Sr2VTaO6 (I4/m): calculated and measured properties

Lattice constant a
- calculated, PBE+U: 5.613 Å
- experiment: 5.604 Å (synchrotron X-ray powder diffraction)

Lattice constant c
- calculated, PBE+U: 8.189 Å
- experiment: 7.945 Å (synchrotron X-ray powder diffraction)